compound	symmetry	theory	remark	result	expt.
TaPt2	I4/mmm	PBEsol, harmonic	-	lowest zone-centre optic phonon wavenumber calculated with PBEsol (negative when imaginary) 113 cm^-1; ω_max(Γ) (PBEsol, no NAC) 179 cm^-1; lowest phonon frequency at cell-doubling q-points (PBEsol, negative if imaginary) -43 cm^-1; GGA-PBEsol frequency of the leading phonon instability (negative, 0 if absent) -43 cm^-1; maximum lattice vibrational frequency at the PBEsol level 189 cm^-1	-
KSbSr	Pnma	r²SCANh	-	calculated electronic band gap 2.32 eV	-
Ba2SiTe4	P21/m	DFT-r2SCAN	-	average volume per atom 37.9 A^3/atom	-
B7H29Mg4	C2	DFT-r2SCAN	-	average volume per atom 15.0 A^3/atom	-
Cu9O8	Cmmm	DFT-r2SCAN	the magnetic order is undecided	net magnetization 0.06 μB per atom	-
CaCdO2	I41/amd	DFT-r2SCAN	-	calculated electronic band gap 1.73 eV	Cd0.5Ca0.5O (alloy, Fm-3m): optical gap = 2.83 eV
Na2PtAs2	Cmcm	DFT-PBE	-	crystallographic density D_x 5.63 g/cm^3; formation energy ΔE_cp relative to the most competing phases 20 meV/atom; cohesive energy of the solid 3.16 eV per atom; DOS(E_F) 0.27 per eV per atom	-
O6SrV2	Cmc21	DFT-r2SCAN	-	calculated electronic band gap 2.94 eV	-
LiO6OsW	R3	r²SCAN+rVV10	-	ΔH_f -1.86 eV per atom	-
ZrCo4Si2	P42/mnm	DFT-r2SCAN	-	average volume per atom 12.6 A^3/atom	-
BaCaPb	Pnma	DFT-PBE	-	crystallographic density D_x 5.38 g/cm^3; formation energy ΔE_cp relative to the most competing phases -45 meV/atom; cohesive energy of the solid 2.85 eV per atom	-
LaRh4Si4	I422	DFT-r2SCAN	-	crystallographic density D_x 7.16 g/cm^3; formation energy ΔE_cp relative to the most competing phases 213 meV/atom; cohesive energy of the solid 5.72 eV per atom; DOS(E_F) 0.43 per eV per atom	-